tetragonal PtSiO4 in I41md, tetragonal; HSE06; volume 9.3 Å3/atom
NiCoTe3 in C2/m; r²SCAN+rVV10; density ρ 7.59 g/cm^3; energy relative to competing phases 8 meV per atom; cohesive energy per atom 3.69 eV atom⁻¹; DOS at E_F 0.39 per eV per atom
orthorhombic NiRuTaO6 in Cmmm, orthorhombic, transition: either; HSE06 fit to orders; paramagnetic Curie temperature θ_p by energy-mapping analysis with HSE06 -416 K
Ag3AuTe2 in I4132; r²SCAN+rVV10; incompressibility 53 GPa [measured: bulk modulus 52 GPa (cubic petzite, powder, high-pressure XRD)]
orthorhombic Mo4CP2 in Pbam, orthorhombic; r2SCAN; modulus of rigidity 97 GPa; Young's modulus 258 GPa
triclinic Ag3Cu4O8 in P-1, triclinic; r2SCAN; density ρ 6.32 g/cm^3; cohesive energy per atom 3.58 eV atom⁻¹; DOS at E_F 0.385 per eV per atom
Ga2IrO5 in P2/m; r²SCAN+rVV10 (remark: the magnetic order is undecided); maximum on-site magnetic moment 0.45 μB; volume magnetization μ_0M 0.00 T; Fermi-level spin polarization magnitude 0.00 %; energy change from FM to the most stable non-FM ordering -3 meV per magnetic atom
orthorhombic Zn4MoN4 in Pmn21, orthorhombic; r2SCAN; ΔH_f -0.25 eV atom⁻¹
hexagonal Ca2Si in P-62m, hexagonal; r2SCAN; density ρ 2.16 g/cm^3; energy relative to competing phases 40 meV per atom; cohesive energy per atom 3.45 eV atom⁻¹ [measured: Ca2Si (Pnma): density 2.12 g/cm³ (X-ray density)]
tetragonal Mn2FeS3 in I-4m2, tetragonal; r2SCAN; net magnetic moment μ 0.00 μ_B/atom
In2IrO6 in P312; r2SCAN; net magnetic moment μ 0.00 μ_B/atom
Ti4NbMoAl2 in Amm2; r2SCAN; incompressibility 140 GPa
tetragonal MnCoGa2 in P4/mmm, tetragonal; r2SCAN; incompressibility 117 GPa
monoclinic La2CuSiN4 in C2/m, monoclinic; r2SCAN; volume 14.7 Å3/atom
tetragonal Ca5PtSi2 in I4/mcm, tetragonal, (211)-oriented surface; PBEsol; work function 2.59 eV
orthorhombic LiTa3N4 in Pmma, orthorhombic, (211)-oriented surface; r2SCAN; work function 4.12 eV
cubic Ru2CuSn in Fm-3m, cubic; r2SCAN; density ρ 10.89 g/cm^3; energy relative to competing phases 205 meV per atom; cohesive energy per atom 4.80 eV atom⁻¹; DOS at E_F 1.00 per eV per atom
monoclinic Na2SnRuO6 in P21/c, monoclinic; r2SCAN; modulus of rigidity 82 GPa; Young's modulus 205 GPa
monoclinic SrZnTe2 in P21/m, monoclinic; r2SCAN; volume 33.5 Å3/atom
trigonal Zr2SbON3 in P-3m1, trigonal; r2SCAN; net magnetic moment μ 0.00 μ_B/atom
monoclinic Co2Sb2Se5 in P21/m, monoclinic; r²SCAN+rVV10; density ρ 5.67 g/cm^3; energy relative to competing phases 102 meV per atom; cohesive energy per atom 3.46 eV atom⁻¹
orthorhombic AgFe2F8 in Pmna, orthorhombic; r²SCAN+U; maximum altermagnetic spin splitting 0.31 eV; mean altermagnetic band splitting 0.109 eV; energy gain of the most stable altermagnetic configuration over the lowest non-altermagnetic one 15.3 meV per magnetic atom
trigonal Ni4Co3V9B18N18Cl32 in P3m1, trigonal; r2SCAN; density ρ 2.76 g/cm^3; energy relative to competing phases 20 meV per atom; cohesive energy per atom 5.12 eV atom⁻¹
monoclinic Rb2SrBeH6 in P21/m, monoclinic; r2SCAN; net magnetic moment μ 0.00 μ_B/atom
Ca5ZnO6 in C2/m; r2SCAN; incompressibility 124 GPa
monoclinic Ta3C in P21/m, monoclinic; r2SCAN; density ρ 15.35 g/cm^3; energy relative to competing phases 82 meV per atom; cohesive energy per atom 8.32 eV atom⁻¹; DOS at E_F 0.49 per eV per atom
orthorhombic Zn2S3 in Pna21, orthorhombic; r²SCAN+rVV10; volume 19.7 Å3/atom
trigonal BaSr2O3 in P-3m1, trigonal, (10-12)-oriented surface; r2SCAN; VBM depth below vacuum 3.56 eV
tetragonal Mn3Sb2 in P42/mcm, tetragonal; r2SCAN; density ρ 5.42 g/cm^3; cohesive energy per atom 3.10 eV atom⁻¹
Fe2PdAs2 in I4/mmm; r2SCAN; computed E_gap 0.00 eV
triclinic MgFe4O5 in P-1, triclinic; r²SCAN+U; volume 10.1 Å3/atom
monoclinic CaZr5C3 in P2/c, monoclinic; r2SCAN (remark: the magnetic order is undecided); net magnetic moment μ 0.01 μ_B/atom